With DFT-r2SCAN, we obtain for HoPd₂Si [Pnma, No. 62] a volumetric mass density of 9.76 g/cm^3, an E_hull (compound itself excluded from the hull) of -6 meV per atom and a N(EF) of 0.33 per eV per atom.
Calculations on TiAuAl [P63/mmc] with DFT-r2SCAN yield a ΔHf of -0.56 eV per atom.
With DFT-r2SCAN, we obtain for Mg24Pt16Zn9 [R3m] a volumetric mass density of 8.54 g/cm^3, an E_hull (compound itself excluded from the hull) of 38 meV per atom, a cohesion energy of 3.63 eV per atom and a N(EF) of 0.34 per eV per atom.
Calculations on CdSbP [C2, No. 5] with r2SCAN+rVV10 yield a volumetric mass density of 5.58 g/cm^3, an E_hull (compound itself excluded from the hull) of 64 meV per atom and a cohesion energy of 2.60 eV per atom.
Calculations on Pb₄La₄Th₅O₂₀ [Cmcm, No. 63] with DFT-r2SCAN yield a weighted surface energy of the Wulff shape of 0.45 J/m^2, a dominant facet family's share of the equilibrium crystal shape (ECS) area of 72 %, a flatness of the equilibrium crystal shape of 1.05, an elongation ratio of the Wulff shape of 2.19, an equilibrium crystal shape (ECS) sphericity Ψ of 0.81 and an energy of formation of a 5 nm nanocrystal of -3.161 eV per atom.
Calculations on Sc8In23MoS48 [R3] with DFT-r2SCAN yield a ΔHf of -1.08 eV per atom.
Calculations on NiGa [Cmcm, No. 63] with DFT-r2SCAN yield an average volume per atom of 12.4 Å^3/atom. In the lab, NiGa (Pm-3m) shows a volume of 12.09 Å³/atom (diffraction).
Calculations on Ca₃Mg₅F₁₆ [P2/c, No. 13] with r2SCAN+rVV10 yield a K0 of 96 GPa.
Calculations on CeYN₂ [R3̄m, No. 166] with DFT-r2SCAN yield an average volume per atom of 15.5 Å^3/atom.
With DFT (LDA), we obtain for YPbSnGe [Cmcm] an average volume per atom of 24.2 Å^3/atom.
Calculations on the (110) face of Cs₃Pt₂Se₄ [C2/c, No. 15] (slab: large) with RPBE (remark: relaxed again into space group Cmcm, with a volume 16% larger than its try's) yield an E_ads of OH (RPBE) of 0.75 eV, an E_ads of OOH (RPBE) of 3.83 eV and a ΔE_OH* − ΔE_OOH* calculated with RPBE of -3.08 eV.
Calculations on the (101̄1) face of Mn₄GeSi₃ [R3, No. 146] (slab: large) with RPBE yield a C adsorption energy (RPBE) of 2.60 eV, an O adsorption energy (RPBE) of -0.45 eV and a DFT-RPBE ΔΔE_ads(C − O) of 3.05 eV.
With DFT-r2SCAN, we obtain for Sc3CoC4 [Immm] a net spin moment of 0.00 μB/atom.
With r2SCAN+rVV10, we obtain for Cs₂PdAu₂ [Immm, No. 71] a K0 of 40 GPa.
Calculations on TiAg₂Au [P2/m, No. 10] with DFT-r2SCAN yield a highest magnetic moment on any atom of 0.99 μ_B, a magnetisation μ0M of 0.00 T, a magnitude of the spin polarisation P at the Fermi energy of 0.00 % and a magnetic energy difference ΔE = E_other − EFM (lowest-energy other order) of -6.3 meV per magnetic atom.
Calculations on LiB₆C [Amm2, No. 38] with r2SCAN+rVV10 yield a volumetric mass density of 2.35 g/cm^3, an E_hull (compound itself excluded from the hull) of -39 meV per atom and a cohesion energy of 6.17 eV per atom.
Calculations on Na₂HfNbSi₂O₈(PO₄) [Cc, No. 9] with DFT-r2SCAN yield a shear elastic modulus of 55 GPa and a modulus of elasticity of 139 GPa.
With DFT-r2SCAN, we obtain for Sr₄Bi₆O₁₉ [I23, No. 197] a shear elastic modulus of 31 GPa and a modulus of elasticity of 78 GPa.
With DFT-r2SCAN, we obtain for the (0001) face of Ca₁₂RhCu₁₁As₁₂ [P6̄2m, No. 189] a surface energy per unit area of 1.15 J/m^2.
Calculations on Na₂ZrSnTe₄ [P2/c, No. 13] with r2SCAN+rVV10 yield a shear elastic modulus of 21 GPa and a modulus of elasticity of 51 GPa.
Calculations on Ir2Sn3 [P63/mmc] with DFT-r2SCAN yield an average volume per atom of 20.7 Å^3/atom.
Calculations on Ba₁₀(O₂)(PO₄)₆ [P1̄, No. 2] with PBE0 yield a net spin moment of 0.00 μB/atom.
With DFT-r2SCAN, we obtain for the (001) face of Ta₅GeB₂ [I4/mcm, No. 140] a work function of 4.57 eV.
Calculations on the (001) face of BaLaZr₃Os₂SnS [I4/mmm, No. 139] with DFT-r2SCAN yield a surface energy per unit area of 0.36 J/m^2.